First-principles data

Zr2TiVSi4 (Pmm2), at 3 GPa by DFT (r2SCAN) => a-axis length 3.604 Å, lattice constant b 7.369 Å, cell parameter along the c axis 4.790 Å, ρ 5.139 g/cm3, average nearest-neighbor distance 2.556 Å, smallest first-neighbour distance of vanadium 2.484 Å
Li₂NaBi (Fm3̄m) by DFT (LDA) => a-axis length 6.800 Å, ρ 5.194 g/cm3, average nearest-neighbor distance 2.944 Å
ordered Sn₀.₅Si₀.₅AlO₃ (P6̄m2), pressurized to 3 GPa by DFT (PBE) => a-axis length 3.298 Å, cell parameter along the c axis 11.90 Å, ρ 4.396 g/cm3, average nearest-neighbor distance 1.921 Å, ⟨d⟩ from the Sn site to its 3 NNs 1.904 Å
ordered W₀.₅Mo₀.₅Te₂ (C2/m), ε_[010] = -0.75%, uniaxial by rev-vdW-DF2 => a-axis length 28.86 Å, lattice constant b 3.509 Å, cell parameter along the c axis 6.134 Å, ρ 8.647 g/cm3, average nearest-neighbor distance 2.731 Å, smallest first-neighbour distance of tungsten 2.733 Å
LiAlO2 (P41212), +1% biaxial strain in the (001) plane by DFT (PBEsol) => a-axis length 5.225 Å, cell parameter along the c axis 6.215 Å, ρ 2.581 g/cm3, average nearest-neighbor distance 1.810 Å, smallest first-neighbour distance of aluminum 1.765 Å, longest Al–neighbour distance in the first coordination sphere 1.779 Å [lab value: unstrained LiAlO2 (γ, P41212): a = 5.169, c = 6.267 Å, density = 2.55 g/cm³]
HfTi3Si4 (Pm), +1.5% biaxial strain in the (001) plane by DFT (PBE) => a-axis length 5.155 Å, lattice constant b 3.736 Å, cell parameter along the c axis 6.559 Å, ρ 5.711 g/cm3, average nearest-neighbor distance 2.534 Å, smallest first-neighbour distance of titanium 2.583 Å
Mg₂HfGeO₆ (R3), pressurized to 4 GPa by DFT (PBEsol) => a-axis length 5.110 Å, cell parameter along the c axis 13.66 Å, ρ 6.382 g/cm3, average nearest-neighbor distance 1.944 Å, ⟨d⟩ from the Mg site to its 3 NNs 2.022 Å
In3Ga5TeSe7 (Cm) by PBE+D3(BJ) => a-axis length 33.42 Å, lattice constant b 3.900 Å, cell parameter along the c axis 6.763 Å, ρ 5.282 g/cm3, average nearest-neighbor distance 2.519 Å, β angle of the conventional unit cell 101.6 degrees
ScZrGa₂ (Pmmm), (001) plane strained biaxially by -2% by DFT (PBEsol) => a-axis length 2.983 Å, lattice constant b 3.847 Å, cell parameter along the c axis 6.198 Å, ρ 6.435 g/cm3, average nearest-neighbor distance 2.879 Å, smallest first-neighbour distance of scandium 2.873 Å
GaAl₂As₃ (Cm) by DFT (r2SCAN) => a-axis length 13.31 Å, lattice constant b 4.014 Å, cell parameter along the c axis 11.34 Å, ρ 4.223 g/cm3, average nearest-neighbor distance 2.456 Å
ordered PbZr₀.₅Ti₀.₅O₃ (Pmm2), ε_[100] = +0.75%, uniaxial by DFT (PBEsol) => a-axis length 4.038 Å, lattice constant b 7.928 Å, cell parameter along the c axis 4.252 Å, ρ 7.925 g/cm3, average nearest-neighbor distance 2.034 Å, smallest first-neighbour distance of zirconium 1.966 Å
B2 ScRu (Pm3̄m), pressurized to 16 GPa by DFT (PBEsol) => a-axis length 3.080 Å, ρ 8.300 g/cm3, average nearest-neighbor distance 2.667 Å, smallest first-neighbour distance of ruthenium 2.667 Å, longest Ru–neighbour distance in the first coordination sphere 2.667 Å, volume strain ε_V -8.200 % [lab value: ScRu (B2, Pm-3m) at ambient pressure: density = 7.4 g/cm³; ScRu (Pm-3m) at ambient pressure: a = 3.203 Å (experimental lattice constant quoted from earlier work)]